Calculated properties

MgSc3CrZr3N8 [Pmmm] was studied in r²SCAN, where its magnetic moment equals 0.00 μB per atom.
GdFeCoNi$_{3}$(010) surface [Amm2] was studied in r²SCAN, where its work function equals 3.82 eV.
TiAl3-type NbGa$_{3}$ was studied in r²SCAN, where its volume equals 15.7 Å³ per atom. Experimentally, NbGa3 (I4/mmm) has a volume of 15.65 Å³/atom (293 K, diffraction).
Within r2SCAN+DMFT at 600 K, NbV2O7 [Pa-3] (double counting: following, kelvin: 600) is found to have a magnetic ions' share of the states at the poorer edge of the gap by DMFT, taken as 0 if there is no gap or a wide band sets it of 0.00 %.
Within GGA-PBEsol, TiWRe$_{2}$(11-20) surface [R-3m] is found to have a work function of 4.87 eV.
ZnBe3Se4 [Pmm2] was studied in HSE, where its theoretical least direct gap equals 3.36 eV, its theoretical band gap with spin-orbit coupling equals 3.26 eV, its density equals 4.59 g/cm³ and its energy above competing phases equals 23 meV/atom.
Within GGA-PBEsol, Cr3N [P6322] is found to have a formation energy of -0.37 eV per atom.
Within linear response in r2SCAN, ScV$_{2}$MoC$_{3}$H [R3m] (spin-orbit: if heavy) is found to have an electron-phonon coupling λ of 0.87.
Within r²SCAN, ScC (scandium monocarbide) [I-42d] is found to have a bulk modulus of 130 GPa.
Within r2SCANh, ZnTiO$_{3}$ (zinc metatitanate) [P2$_{1}$/c] is found to have a volume of 10.1 Å³ per atom.
Within vdW-DF-cx, Re2SeS3 [P-1] is found to have a density of 8.06 g/cm³ and an energy above competing phases of 14 meV/atom.
Pb2Ru2O7 [Ima2] was studied in HSE, where its theoretical band gap equals 0.26 eV.